HSE run on Li2CoFeO4 (#74) finished: calculated energy band gap = 2.91 eV
G0W0@HSE06 run on SrCu2O2 (#141), geometry optimized with r2SCAN finished: calculated energy band gap = 3.82 eV [experiment: band gap = 3.3 eV]
HSE run on Ce4O4Se3 (#38) finished: calculated energy band gap = 1.70 eV [experiment: optical gap = 1.7 eV (powder, diffuse reflectance)]
GW (G0W0@r²SCAN) run on β-NaFeO2-type CdGeN2 finished: calculated energy band gap = 2.39 eV
GW (G0W0@r²SCAN) run on CuCd2GaSe4 (#121) finished: calculated energy band gap = 1.35 eV
GW (G0W0@r²SCAN) run on TiVO3 (#148) finished: calculated energy band gap = 0.78 eV
GW (G0W0@r²SCAN) run on Ba2LaCu5S6 (#12) finished: calculated energy band gap = 1.99 eV
GW (G0W0@r²SCAN) run on YZn3N3 (#194) finished: calculated energy band gap = 2.02 eV